DFT (r2SCAN) gives YCu4Ge2 (space group Cmmm, orthorhombic) a bulk modulus B of 118 GPa.
DFT (r2SCAN) predicts that Sc7AsS5 (space group Cmcm, orthorhombic) has an elastic stiffness C44 of 44.7 GPa, an elastic stiffness C55 of 55.5 GPa and an elastic stiffness C66 of 85.1 GPa.
r2SCAN+rVV10 gives Cs2Dy2US6 (space group C2/m, monoclinic) a V/N of 31.1 Å^3/atom.
DFT (r2SCAN) predicts that Ag3MnCr2Se6 (space group C2/m, monoclinic) has an elastic stiffness C44 of 10.4 GPa, an elastic stiffness C55 of 11.3 GPa, an elastic stiffness C66 of 34.8 GPa, an elastic stiffness C15 of -4.8 GPa, an elastic stiffness C25 of 5.6 GPa and an elastic stiffness C35 of 0.5 GPa.
DFT (r2SCAN) gives TaRuRhAl (space group F-43m, cubic) a real relative permittivity (n² − k²) at 633 nm of 19 and an imaginary permittivity ε″ at 633 nm of 15.
DFT (r2SCAN) predicts that ScNi3Si2 (space group P6/mmm, hexagonal) has a Ni–Si nearest-neighbor distance of 2.31 angstrom and a Sc–Si nearest-neighbor distance of 2.86 angstrom.
r2SCAN+rVV10 predicts that RbNdTe2 (space group R-3m) has a bulk modulus B of 30 GPa.
DFT (r2SCAN) predicts that double perovskite Sr2GdNbO6 has an electron DOS effective mass of 0.56 m_e, a conduction band effective density of states N_c at room temperature of 1.1e+19 per cm³, a separation between the lowest conduction band and the next one of the same spin of 0.08 eV, an exchange splitting between the conduction band minima of the two spin channels of 0.15 eV, a m_h of 3.7 m_e and a DOS effective mass m*_DOS (holes) of 3.9 m_e.
DFT (r2SCAN) gives Zr2Ni2Ge (space group C2/c, monoclinic) a width of the energy range where the principal components of Re ε differ in sign of 0.00 eV and an avg. Im ε_inter for λ from 800 to 2500 nm of 45.
DFT (r2SCAN) gives TlBSe3 (space group Cc, monoclinic) a Pugh ratio (K/G) of 2.16, a P-wave velocity V_P of 2.41 km/s, a S-wave velocity V_S of 1.29 km/s, a mean sound velocity v_m of 1.44 km/s, a Debye temperature of 146 K and an amorphous limit of the lattice thermal conductivity of 0.32 W/(m·K).
DFT (r2SCAN) gives Li2AgAl (space group F-43m) a V/N of 15.4 Å^3/atom. Measurements on it find a volume of 16.00 Å³/atom (diffraction).
DFT (r2SCAN) gives NiCu5Al2 (space group P4/mmm) a calculated bandgap energy of 0.00 eV.
DFT (r2SCAN) predicts that MgGaSn2 (space group P4/mmm, tetragonal) has an interband contribution to ε_2 at 3 eV of 9.6 and an interband contribution to ε_2 at 5 eV of 2.0.
DFT (r2SCAN) gives PtGe4 (space group P4/nbm, tetragonal) an EFG V_zz (Ge) of -3.41 ×10²¹ V/m², an EFG asymmetry parameter η at the Ge site of 0.39, an absolute value of the nuclear quadrupole coupling constant of germanium of 16.2 MHz and a max. NQR freq. (Ge) of 2.66 MHz.
r2SCAN+rVV10 gives Ba2ZnThTe5 (space group Cmc21, orthorhombic) a Zn–Te nearest-neighbor distance of 2.58 angstrom, a Th–Te nearest-neighbor distance of 3.08 angstrom and a Ba–Te nearest-neighbor distance of 3.41 angstrom.
DFT (r2SCAN) predicts that Ga3Am(BO3)4 (space group C2, monoclinic) has an effective electron mass at 7° to the a direction of 16 m_e, an electron effective mass m_e* at 7° from the (001) normal of 37 m_e and an electron effective mass along the b axis of 40 m_e.